- NbMoN (P4/nmm), -1% biaxial strain in the (001) plane: vdW-DF3-opt2 computed band gap 0.00 eV
- Cd3Mg2SeTe4 (I-4m2, #119), under 2 GPa pressure: DFT-PBEsol (remark: doubtful) relative permittivity ε_r (electronic contribution, averaged over directions) 7.282, polarization-averaged long-wavelength refractive index 2.699
- Pd3Cu5 (Cmmm, #65), +2.4% strain along the [001] axis, no transverse cell relaxation: HSEsol electronic density of states near the Fermi level (within about 0.2 eV) 0.250 states/eV per atom, strain energy per atom 4.964 meV per atom, longitudinal stress in uniaxial tension (+) or compression (−) 5.238 GPa
- Na2HfBr6 (C2/m): DFT-PBEsol E_f -1.61 eV per atom
- Pb2F2ClBr (P4mm, #99): DFT-PBEsol total (electronic + ionic) dielectric constant 40.8
- Sc3GaO6 (P-3m1, #164), same cell size and shape as Sc3InO6: G0W0+BSE real part of the complex refractive index at 589 nm with excitonic effects 2.090
- hexagonal FeGe (P6/mmm), -3% biaxial strain in the (10-10) plane: r2SCAN-L computed band gap 0.00 eV; vs experimental value: unstrained FeGe (hexagonal kagome (CoSn type), P6/mmm): band gap 0 eV (metallic, no gap)
- ordered Al2Se1.5S1.5 (Cm, #8), -0.5% uniaxial deformation along [001]: r2SCAN+D3(BJ) (remark: without LO-TO splitting) highest phonon wavenumber at q = 0 (without LO–TO splitting) 514 1/cm
- AlNbO4 (I-4m2, #119), initial space group Imm2: DFT-r2SCAN lowest zone-centre optic mode frequency (negative when imaginary) 175.0 1/cm, relative permittivity ε_r (electronic contribution, averaged over directions) 4.539, polarization-averaged long-wavelength refractive index 2.130, double refraction (n_e − n_o) 0.009
- La2Au3Cu (Pmm2, #25): MACE-MPA-0 (machine-learned potential) lowest zone-centre optic mode frequency (negative when imaginary) 38.03 1/cm
- Li2PtO2 (Immm, #71): DFT (LDA) computed smallest direct gap 1.888 eV
- RbMgCuSe2 (P2/c, #13), same cell size and shape as KMgCuSe2: DFT-HSE06 computed band gap 3.33 eV
- MgGd3O (R-3m, #166): DFT-PBEsol magnetic moment per atom 0.00 Bohr magnetons per atom
- LiAgAl2Te4 (I-4, #82): DFT-HSE06 mass per unit volume 4.644 g cm⁻³, mean nearest-neighbour distance 2.666 angstrom, lattice constant a 6.373 angstrom, c 11.96 angstrom, mean Te-site bond distance (CN = 4) 2.706 angstrom
- MgScAu2 (P4/mmm): DFT-PBEsol electronic density of states near the Fermi level (within about 0.2 eV) 0.475 states/eV per atom, mean Fermi velocity ⟨v_F⟩ 7.203 10⁵ m/s, G_H 35.62 GPa, Young's modulus (Voigt–Reuss–Hill average) 95.23 GPa, orientationally averaged unscreened plasma frequency 6.388 eV, free-carrier plasma energy in the ab plane 6.167 eV
- MgInAlSe4 (I-4, #82): DFT-r2SCAN total (electronic + ionic) dielectric constant 8.2
- MoVC (I-42d), on the lattice of TiVC: DFT-HSE06 electronic density of states near the Fermi level (within about 0.4 eV) 0.527 states/eV per atom
- FeAg2Cu (P4/mmm, #123): TM atomic volume 14.3 A^3/atom
- InAl2AsP2 (P3m1): MS2 reciprocal of the direction-averaged inverse hole effective mass 0.302 m_e
- InBPSb (Pmm2): DFT-r2SCAN electronic density of states near the Fermi level (within about 0.2 eV) 0.215 states/eV per atom
- ordered Cd0.2Hg0.8Se (I-4, #82): DFT-HSE06 computed band gap 0.17 eV
- Ba2ZrMnO6 (Fm-3m, #225): DFT-r2SCAN (remark: not the ground state) lowest zone-centre optic mode frequency (negative when imaginary) 130.8 1/cm
- BaNi3Li2 (P6/mmm, #191): DFT-HSE06 lowest zone-centre optic mode frequency (negative when imaginary) 29.85 1/cm
- Sr2AgO4 (I4/mmm, #139): DFT-PBEsol incompressibility 115 GPa